Simulation summary

Cu$_4$AuZr in #216, (111) in-plane biaxial strain of +0.8%; r2SCAN; length of lattice vector a: 6.942 Å; volumetric mass density: 10.77 g cm⁻³; average distance from each atom to its closest neighbor: 2.577 Å; shortest Cu–X distance (X in the first shell): 2.436 Å; maximum first-shell bond length around copper: 2.473 Å; strain perpendicular to the (111) plane: -0.625 %
CdBe4S4Se in I-4m2; r2SCAN; static ε$_r$: 8.2
InCu in #191; HSE06; formation energy per atom: -0.07 eV per atom
B2 PdCu in Pm-3m, at 4 GPa; MEAM (force field); cell volume per atom: 12.4 A^3/atom; vs measured: PdCu (Pm-3m) at ambient pressure: volume 13.34 Å³/atom (diffraction)
Y3AsTe2 in P-3m1, -0.75% biaxial strain in the (0001) plane; TM; cell volume per atom: 26.9 A^3/atom
Zn$_4$S$_2$SeTe in #156; Stillinger-Weber (force field); cell volume per atom: 22.9 A^3/atom
SbScS2Te in Cm; SevenNet-l3i5+D3(BJ) (machine-learned potential); cell volume per atom: 24.6 A^3/atom
Sn$_4$GeSi$_3$ in #8; r²SCAN+rVV10; cell volume per atom: 27.3 A^3/atom
Ru$_2$NbGe in #225, keeping the HfRu$_2$Ge lattice; optB88-vdW; density of states N(E) averaged over approximately E$_F$ ± 0.2 eV: 1.567 states/eV per atom; average v$_F$: 1.733 10⁵ m/s
Rh$_2$Ti in #10; HSE06; density of states N(E) averaged over approximately E$_F$ ± 0.4 eV: 0.464 states/eV per atom
Cd$_3$MgSeS$_3$ in #160; PBEsol; longitudinal wave velocity of the polycrystalline aggregate: 4.237 km/s; polycrystalline transverse sound velocity: 1.944 km/s; elastic Debye temperature θ$_D$: 223.2 K
HgYCsBr$_6$ in #149, 2 GPa; PBEsol (remark: without LO-TO splitting); ω$_{max}$(Γ): 210 cm-1
Au$_4$V in #12; r2SCAN; density of states N(E) averaged over approximately E$_F$ ± 0.4 eV: 0.450 states/eV per atom; Γ-point frequency of the computational cell's topmost phonon branch: 195.8 cm-1; highest spin moment of any atom: 2.444 μ_B; vs measured: Au4V (I4/m): ordered moment 1 μB (for V, pulsed-field magnetization)
Y$_3$La in #187; r2SCAN; density of states N(E) averaged over approximately E$_F$ ± 0.2 eV: 1.726 states/eV per atom; average v$_F$: 2.323 10⁵ m/s; free-carrier plasma energy averaged over all directions: 2.956 eV; basal-plane Drude plasma energy ħω_p: 2.785 eV; c-axis Drude plasma frequency: 3.272 eV; ρ × λ (directional average): 16.34 10⁻¹⁶ Ω m²
3R-molybdenum(IV) telluride, 6 GPa; PBEsol on HSE06 bands + SOC (remark: doubtful); directionally averaged electron mobility at 300 K: 237.3 cm² V⁻¹ s⁻¹; electron mobility in the ab plane at 300 K: 200.0 cm² V⁻¹ s⁻¹; c-axis electron mobility at 300 K: 312.0 cm² V⁻¹ s⁻¹
Ga$_2$Sr$_3$As$_4$ in #12; PBEsol; average distance from the Ga site to its 4 nearest neighbors: 2.547 Å
RuAgZnSn in F-43m; HSE06; density of states N(E) averaged over approximately E$_F$ ± 0.2 eV: 0.463 states/eV per atom; average v$_F$: 7.088 10⁵ m/s
dilithium oxide in #225, (110) in-plane biaxial strain of -4.5%; PET-OMat-S (machine-learned potential); average κ$_L$ at 300 K: 27.35 W/m-K; orientation-averaged phonon thermal conductivity at 300 K for isotopically pure material: 28.43 W/m-K
CsIF6 in R-3, +1% biaxial strain in the (10-10) plane; PBEsol; cell volume per atom: 19.9 A^3/atom
Li$_2$KCsTe$_2$ in #99; PBEsol; C13: 11.59 GPa; C33: 19.29 GPa; C44: 6.73 GPa; Poisson's ratio ν$_H$ in the Hill approximation: 0.263; longitudinal wave velocity of the polycrystalline aggregate: 2.763 km/s; polycrystalline transverse sound velocity: 1.567 km/s
AlCuBeSe$_3$ in #8; MVS (remark: doubtful); average electron effective mass: 0.43 m₀
CrTiC$_2$ in #160; r²SCAN+rVV10; density of states N(E) averaged over approximately E$_F$ ± 0.2 eV: 0.069 states/eV per atom
Zn$_3$Ca$_2$O$_5$ in #166; PET-MAD-S 1.6 (machine-learned potential); G$_H$: 51.51 GPa; E$_{VRH}$: 138.0 GPa; C11: 224.6 GPa; C12: 117.1 GPa; C13: 87.20 GPa; C33: 254.2 GPa
Mn$_3$MgSe$_3$Te in #156; MACE-MPA-0 (machine-learned potential) (remark: not the ground state; without LO-TO splitting); ω$_{max}$(Γ): 264 cm-1